Calculated properties

| Formula | Space group | Method | Result | experimental value |
|---|---|---|---|---|
| anti-CdCl2-type Cs2O | R-3m | DFT-HSE06 | calculated smallest valence-to-conduction band separation at the same k-point 2.92 eV; calculated SOC-corrected band gap 2.26 eV | smallest direct gap = 2.2 eV (powder, 4.2 K, optical absorption), band gap = 2.0 eV (approximate) |
| Pd8Al2Ge | C2/m | DFT-r2SCAN | calculated E_gap 0.00 eV | - |